Computed values

Task: estimate the PBEsol+DMFT at 600 K with a fixed double counting, paramagnetic result for Pd$_{13}$As$_2$ in P$\bar{1}$, #2.
Answer: paramagnet's gap by DMFT 0.0 eV, mass enhancement by DMFT 1.10, electronic heat capacity coefficient γ by DMFT, per formula unit 18.0 mJ/(mol K²), largest instantaneous local moment along one axis by DMFT 0.72 μB and paramagnet's largest lasting local moment along one axis by DMFT 0.00 μB

Task: estimate the r²SCAN+DMFT at 600 K with J = 0.5 eV and a fixed double counting, paramagnetic result for MAX-phase GaCr$_2$N (j: 0.5, double counting: fixed, bands: r2scan, kelvin: 600).
Answer: paramagnet's gap by DMFT 0.0 eV, paramagnet's largest lasting local moment along one axis by DMFT 0.85 μB and largest instantaneous local moment along one axis by DMFT 2.07 μB

Experiment gives Fe4NaSb12 (Im-3) a band gap of 0 eV (a metal, no gap).
Task: estimate the r²SCAN+DMFT at 600 K with a fixed double counting, paramagnetic result for Fe$_4$NaSb$_{12}$ in P4/mmm, #123.
Answer: paramagnet's gap by DMFT 0.0 eV, largest instantaneous local moment along one axis by DMFT 2.47 μB and paramagnet's largest lasting local moment along one axis by DMFT 1.99 μB

Task: estimate the r²SCAN+DMFT at 600 K with a fixed double counting, paramagnetic result for Fe$_5$AcP$_3$ in Cmcm, #63 (double counting: fixed, bands: r2scan, kelvin: 600).
Answer: paramagnet's gap by DMFT 0.0 eV, paramagnet's largest lasting local moment along one axis by DMFT 1.02 μB and largest instantaneous local moment along one axis by DMFT 1.98 μB

Task: estimate the PBEsol+DMFT at 600 K with a fixed double counting, paramagnetic result for Mn$_5$Mo$_3$Hf$_4$ in P$\bar{6}$m2, #187 (double counting: fixed, kelvin: 600).
Answer: paramagnet's gap by DMFT 0.0 eV, mass enhancement by DMFT 1.50, electronic heat capacity coefficient γ by DMFT, per formula unit 66.2 mJ/(mol K²), paramagnet's largest lasting local moment along one axis by DMFT 0.70 μB and largest instantaneous local moment along one axis by DMFT 2.16 μB

Q: What does r²SCAN+DMFT at 600 K with a fixed double counting, paramagnetic give for Ti4N5 in I4/m?
A: The paramagnet's gap by DMFT is 0.0 eV, the mass enhancement by DMFT is 1.10, the electronic heat capacity coefficient γ by DMFT, per formula unit is 5.2 mJ/(mol K²), the largest instantaneous local moment along one axis by DMFT is 1.35 μB and the paramagnet's largest lasting local moment along one axis by DMFT is 0.03 μB.

Task: estimate the r²SCAN+DMFT at 600 K with a fixed double counting, paramagnetic result for Mn$_4$VNb in F$\bar{4}$3m, #216 (double counting: fixed, bands: r2scan, kelvin: 600).
Answer: paramagnet's gap by DMFT 0.0 eV, paramagnet's largest lasting local moment along one axis by DMFT 0.66 μB and largest instantaneous local moment along one axis by DMFT 2.14 μB

Q: What does r²SCAN+DMFT at 600 K with a fixed double counting, paramagnetic give for LiCa6Ni5N6 in P2/m (double counting: fixed, bands: r2scan, kelvin: 600)?
A: The paramagnet's gap by DMFT is 0.0 eV, the paramagnet's largest lasting local moment along one axis by DMFT is 0.61 μB and the largest instantaneous local moment along one axis by DMFT is 1.08 μB.

Task: estimate the PBEsol+DMFT at 600 K with a fixed double counting, paramagnetic result for NiScGa2S5 in P3m1 (double counting: fixed, bands: pbesol, kelvin: 600).
Answer: paramagnet's gap by DMFT 0.0 eV, mass enhancement by DMFT 2.89, electronic heat capacity coefficient γ by DMFT, per formula unit 23.1 mJ/(mol K²), paramagnet's largest lasting local moment along one axis by DMFT 0.54 μB and largest instantaneous local moment along one axis by DMFT 1.05 μB

Task: estimate the r²SCAN+DMFT at 600 K with a fixed double counting, paramagnetic result for WNbS$_4$ in P$\bar{6}$m2, #187 (double counting: fixed, bands: r2scan, kelvin: 600).
Answer: paramagnet's gap by DMFT 0.0 eV, mass enhancement by DMFT 1.13, electronic heat capacity coefficient γ by DMFT, per formula unit 6.7 mJ/(mol K²), paramagnet's largest lasting local moment along one axis by DMFT 0.21 μB and largest instantaneous local moment along one axis by DMFT 1.68 μB

Q: What does r²SCAN+DMFT at 600 K with a fixed double counting, paramagnetic give for LuCoIn2 in Cmcm (double counting: fixed, bands: r2scan, kelvin: 600)?
A: The paramagnet's gap by DMFT is 0.0 eV, the mass enhancement by DMFT is 1.38, the electronic heat capacity coefficient γ by DMFT, per formula unit is 9.4 mJ/(mol K²), the paramagnet's largest lasting local moment along one axis by DMFT is 0.35 μB and the largest instantaneous local moment along one axis by DMFT is 1.41 μB.

Task: estimate the r²SCAN+DMFT at 600 K with a fixed double counting, paramagnetic result for CoNiSe$_4$ in P2/m, #10.
Answer: paramagnet's gap by DMFT 0.0 eV, mass enhancement by DMFT 1.08, electronic heat capacity coefficient γ by DMFT, per formula unit 5.1 mJ/(mol K²), largest instantaneous local moment along one axis by DMFT 1.30 μB and paramagnet's largest lasting local moment along one axis by DMFT 0.06 μB

Q: What does r²SCAN+DMFT at 600 K with a fixed double counting, paramagnetic give for In$_2$RhCo$_3$Ti$_2$ in Pn$\bar{3}$m, #224 (double counting: fixed, bands: r2scan, kelvin: 600)?
A: The paramagnet's gap by DMFT is 0.0 eV, the paramagnet's largest lasting local moment along one axis by DMFT is 0.52 μB and the largest instantaneous local moment along one axis by DMFT is 1.54 μB.

Task: estimate the r²SCAN+DMFT at 600 K with a fixed double counting, paramagnetic result for CoNi3Si4 in Pm (double counting: fixed, bands: r2scan, kelvin: 600).
Answer: paramagnet's gap by DMFT 0.0 eV, mass enhancement by DMFT 1.15, electronic heat capacity coefficient γ by DMFT, per formula unit 5.0 mJ/(mol K²), paramagnet's largest lasting local moment along one axis by DMFT 0.07 μB and largest instantaneous local moment along one axis by DMFT 1.28 μB

Q: What does PBEsol+DMFT at 600 K with a fixed double counting, paramagnetic give for Pd$_3$S$_2$ in R32, #155?
A: The paramagnet's gap by DMFT is 0.0 eV, the mass enhancement by DMFT is 1.10, the electronic heat capacity coefficient γ by DMFT, per formula unit is 4.9 mJ/(mol K²), the largest instantaneous local moment along one axis by DMFT is 0.86 μB and the paramagnet's largest lasting local moment along one axis by DMFT is 0.04 μB.

Q: What does PBEsol+DMFT at 600 K with a fixed double counting, paramagnetic give for Sn$_4$Pd$_4$VHf$_3$ in P$\bar{4}$3m, #215 (double counting: fixed, bands: pbesol, kelvin: 600)?
A: The paramagnet's gap by DMFT is 0.0 eV, the mass enhancement by DMFT is 2.41, the electronic heat capacity coefficient γ by DMFT, per formula unit is 60.2 mJ/(mol K²), the paramagnet's largest lasting local moment along one axis by DMFT is 1.77 μB and the largest instantaneous local moment along one axis by DMFT is 2.55 μB.